rhombohedral ordered InP<sub>0.2</sub>As<sub>0.8</sub> (#160)
functional: DFT-r2SCAN
lattice constant a: 4.291 Å
lattice constant c: 52.55 Å
density: 5.378 g/cm³
mean distance to the nearest neighbour: 2.617 Å
shortest distance between two atoms: 2.563 Å

tetragonal LaLuAl<sub>2</sub>O<sub>6</sub> (#121)
functional: DFT-PBE
remark: doubtful: the cell and its end members may not have kept one structure
energy of mixing from LaAlO3 and LuAlO3 in the I4/mcm structure: 9.643 meV/atom

tetragonal ordered KBr<sub>0.5</sub>Cl<sub>0.5</sub> (#123)
functional: GW (G₀W₀@PBE)
theoretical band gap: 7.0 eV

monoclinic Si<sub>5</sub>C<sub>3</sub>Ge<sub>2</sub> (#8), neutral point defect V<sub>C</sub> (site 3 of 3), pure-element reservoirs, 30-atom supercell
functional: PBE+D3(BJ)
remark: doubtful: it includes the strain energy of another functional's geometry
defect formation energy: -1.4 eV

pyrite-type gold diantimonide, point defect Bi<sub>Sb</sub>, Bi doping level: 6.25%
functional: DFT (LDA)
density of states within about 0.4 eV of the Fermi level: 0.429 states/eV per atom

tetragonal TiVO<sub>4</sub> (#113), (100) face, 6.8 Å thick
functional: DFT-r2SCAN
remark: doubtful: it includes the strain energy of another functional's geometry
surface energy: 0.9 J/m²

CdCl2 (P-4m2), sheet, 1 layer
functional: PBE+D3
remark: doubtful: it includes the strain energy of another functional's geometry
energy of formation: -1.1 eV per atom

GaAl2N3 (Cmc21)
functional: DFT-PBEsol
volume: 11 Å³ per atom

tetragonal Ge<sub>2</sub>SiN<sub>4</sub> (#122), neutral point defect Li<sub>i</sub>, pure-element reservoirs, 28-atom supercell
functional: DFT-PBE
defect formation energy: 2.7 eV

hexagonal BaZnBO<sub>3</sub>F (#174)
functional: LDA+U
volume: 13 Å³ per atom
observed: volume = 13.59 Å³/atom (diffraction)

15R-zinc monosulfide (#160), point defect Bi<sub>S</sub> (site 4 of 5), on 1 of 20 sublattice sites
functional: DFT-PBE
remark: doubtful: the moment doesn't fit the electron count, so bands are partly filled on this k-mesh
net spin moment of the cell: 0.556 μB
largest spin moment on one atom: 0.094 μB

cubic In<sub>4</sub>CN<sub>3</sub> (#221), neutral point defect N<sub>i</sub>, pure-element reservoirs, 32-atom supercell
functional: DFT-PBEsol
defect formation energy: 0.3 eV

rhombohedral sodium metaniobate (#161), (11-20) face, 5.5 Å thick
functional: BLYP
ionization potential: 5.4 eV

ordered Ga<sub>0.2</sub>Al<sub>0.8</sub>, (001)-oriented film, ~12 Å thick ({311} of the parent cubic lattice)
functional: optB88-vdW
remark: doubtful
density of states within about 0.2 eV of the Fermi level: 0.332 states/eV per atom

orthorhombic HfTiNbN<sub>3</sub> (#44), (010) face, 6.5 Å thick
functional: DFT-PBEsol
work function: 2.7 eV

monoclinic tungsten sulfide selenide (WSeS) (#12), 2D sheet, 2 layers thick
functional: SevenNet-0+D3(BJ) (machine-learned potential)
cleavage energy: 0.5 J/m²

AuAl, (001)-oriented film, ~12 Å thick
functional: DFT-PBEsol
density of states within about 0.2 eV of the Fermi level: 0.331 states/eV per atom

zinc-blende gallium mononitride, (110) face, 6.3 Å thick
functional: PBEsol+D3(BJ)
remark: doubtful: it includes the strain energy of another functional's geometry
surface energy: 2.5 J/m²

monoclinic GaAlO<sub>3</sub> (#12)
functional: DFT-PBEsol
theoretical band gap: 3.3 eV
observed: GaAlO3 (alloy, R-3c): band gap = 6.45 eV (film, XPS energy-loss onset)

monoclinic Co<sub>2</sub>Cu (#12)
functional: RPBE
density of states within about 0.2 eV of the Fermi level: 0.844 states/eV per atom
spin polarisation near the Fermi level: -61.34 %
largest spin moment on one atom: 1.655 μB

tetragonal SrAl<sub>4</sub> (#139), (100) face, 6.6 Å thick
functional: PBE+D3
remark: doubtful
density of states within about 0.2 eV of the Fermi level: 0.555 states/eV per atom

ordered LaCI<sub>0.5</sub>Br<sub>0.5</sub>, 2D sheet
functional: optB86b-vdW
density of states within about 0.4 eV of the Fermi level: 0.291 states/eV per atom

tetragonal CaNi<sub>2</sub>Si<sub>2</sub> (#139), (100) face, 6.0 Å thick
functional: PET-OMat-S (machine-learned potential)
surface energy: 1.3 J/m²

TaVC2 (R-3m), (10-10) surface, 5.3 Å film
functional: DFT-PBEsol
mean distance to the nearest neighbour: 1.959 Å
distance between the film's outermost nuclei: 4.222 Å
shortest distance between two atoms: 1.887 Å

tetragonal Nb<sub>3</sub>B<sub>2</sub> (#127)
functional: DFT-PBE
energy of formation: -0.7 eV per atom

tetragonal RbCu<sub>4</sub>S<sub>3</sub> (#123), point defect Se<sub>S</sub> (8-fold site), on 1 of 12 sublattice sites
functional: DFT-r2SCAN
remark: doubtful: it includes the strain energy of another functional's geometry
substitution energy: 0.2 eV

HgSbS3 (P-1), sheet, 1 layer
functional: HSE06@PBE
electron affinity: 4.7 eV

α-germanium(II) selenide (#62), 2D sheet, 1L
functional: DFT (LDA)
remark: doubtful: it includes the strain energy of another functional's geometry
energy of formation: -0.1 eV per atom

yttrium monoaluminate (YAlO<sub>3</sub>), (11-20)-oriented film, thickness: approx. 11 Å, indexing: ordered cell, substitution: S for outermost O
functional: HSE06@PBE
ionization potential: 8.2 eV

tetragonal ordered Ta<sub>0.5</sub>Nb<sub>0.5</sub>Te<sub>4</sub> (#89)
functional: DFT-PBEsol
volume: 29 Å³ per atom

Si7C (P-4m2), O substituting for C, 1 in 4
functional: DFT-PBEsol
density of states within about 0.4 eV of the Fermi level: 0.061 states/eV per atom

monoclinic AlBN<sub>2</sub> (#8)
functional: DFT (LDA)
theoretical smallest direct gap: 3.362 eV